Simulation summary

compound & space group & case & functional & remark & result & observed \\
\hline
trigonal TiSnS4 & P-3m1 & - & PBE+D3(BJ) & - & a 3.530 Å; lattice constant c 11.36 Å & - \\
cubic ordered Ba0.5Sr0.5Zr0.5Ti0.5O3 & F-43m & - & PBEsol & - & me* 0.58 mₑ & - \\
rhombohedral ordered Mg0.5Hg0.25Zn0.25Te & R3m & - & PBE & without LO-TO splitting & highest Γ-point phonon frequency 268 cm^-1 & - \\
orthorhombic MgInAlO4 & Imma & neutral Al on the In site (Al_In), calculated in a cell of 28 atoms & r2SCAN & - & calculated largest Eg near the Fermi energy 3.543 eV; calculated highest occupied to lowest unoccupied eigenvalue gap 3.543 eV & - \\
orthorhombic YAl2N3 & Pmmm & - & PBE & - & density 4.696 g cm⁻³; mean nearest-neighbour distance 2.155 Å; a 3.090 Å; lattice parameter b 4.521 Å; lattice constant c 9.359 Å; mean nearest-neighbour (NN) distance of aluminum for a coordination number of 6 2.190 Å & - \\
trigonal ordered W0.5Mo0.5SeTe & P3m1 & - & rev-vdW-DF2 & - & a 3.418 Å; lattice constant c 13.54 Å & - \\
Sn2GeZnO4 & Pm & sheet, 1 layer & HSE06@PBE & doubtful & IP 5.56 eV & - \\
trigonal YAlO3 & P3m1 & - & PBEsol & - & atomic volume 11.8 Å³ per atom & YAlO3 (P63/mmc): volume 12.34 Å³/atom (diffraction) \\